Computed values

We ran DFT (LDA) on WTaSe3Te (space group No. 156) (+3% shear strain between [0001] and [1-100]) and found that its density of states N(E) averaged over approximately EF ± 0.2 eV is 0.682 states/eV per atom, its total energy per atom referenced to zero strain is 0.789 meV/atom and its shear stress is 0.361 GPa. When Cd6Te5S (space group No. 23) is calculated with DFT-PBEsol, the average nearest-neighbor distance around S (CN = 4) is 2.587 Å. When Al4CuIr3 (space group No. 123) is calculated with DFT-PBEsol, the elastic modulus C33 is 282.5 GPa, the elastic modulus C44 is 128.8 GPa, the VRH Poisson's ratio is 0.280, the aggregate compressional wave velocity VP is 5.508 km/s, the vt (polycrystal) is 3.044 km/s and the elastic Debye temperature θD is 426.8 K. When TaV3N (space group No. 221) is calculated with SG4, the lowest optical phonon frequency at Γ (imaginary shown as negative) is 175.7 1/cm. When FePdOTe (space group No. 129) (-0.5% uniaxial strain along [110]) is calculated with DFT-PBEsol, the net magnetization is 0.77 μ_B/atom. When cassiterite (tin dioxide) (+3.6% biaxial strain in the (110) plane) is calculated with DFT-r2SCAN (remark: without LO-TO splitting), the highest phonon wavenumber at q = 0 (without LO–TO splitting) is 721 1/cm. As measured, unstrained SnO2 (rutile, P42/mnm) has a highest zone-centre phonon of 776 cm⁻¹ (single crystal, B2g, Raman). When NbNa2RbO4 (space group No. 121) is calculated with DFT-r2SCAN (remark: without LO-TO splitting), the highest phonon wavenumber at q = 0 (without LO–TO splitting) is 809 1/cm. We ran DFT (LDA) on kappa-carbide AlCo3C and found that its formation enthalpy is -0.33 eV per atom. When CrNb5 (space group No. 65) is calculated with r2SCAN-L, the volume per atom is 17.0 Å³ per atom. We ran PBEsol+DMFT on Pt2MnNb (space group No. 139) (remark: not the ground state) and found that its largest persistent d-electron local moment in the paramagnet is 3.234 μ_B and its largest unscreened (instantaneous) d-shell local moment is 3.465 μ_B. We ran PET-OMat-S (machine-learned potential) on α-diplatinum silicide and found that its formation enthalpy is -0.72 eV per atom. As measured, it has a formation enthalpy of -190 kJ/mol (298.15 K, calorimetry). When ZnMoO4 (space group I41/a) is calculated with DFT-PBEsol, the calculated smallest valence-to-conduction band gap at the same k-point is 1.793 eV. Measurements on ZnMoO4 (wolframite, P2/c) find a band gap of 3.22 eV. When ScBiOS2 (space group Ima2) is calculated with DFT-HSE06, the calculated smallest valence-to-conduction band gap at the same k-point is 2.200 eV and the directionally averaged hole effective mass (harmonic mean) is 1.701 m_e. We ran PBEsol on HSE06 bands+SOC on ZnSiN2 (space group P3m1) (+1.5% uniaxial strain along [11-20]) and found that its direction-averaged μe at 300 K is 484.4 cm²/(V s), its μn (∥ stress, 300 K) is 543.1 cm²/(V s), its electron mobility μe at 300 K averaged over directions normal to the stress axis is 455.1 cm²/(V s), its μp at 300 K (isotropic average) is 42.48 cm²/(V s), its longitudinal hole mobility μh (along the stress, T = 300 K) is 31.32 cm²/(V s) and its average hole mobility perpendicular to the stress at 300 K is 48.05 cm²/(V s). We ran MS0 on WRe3S6Te2 (space group P3m1) (remark: doubtful: it includes the strain energy of another functional's geometry) and found that its formation enthalpy is -0.14 eV per atom. When TiVGe4 (space group F222) is calculated with DFT-r2SCAN, the λep is 0.365 and the mean free path of electrons at 300 K is 7.973 nm.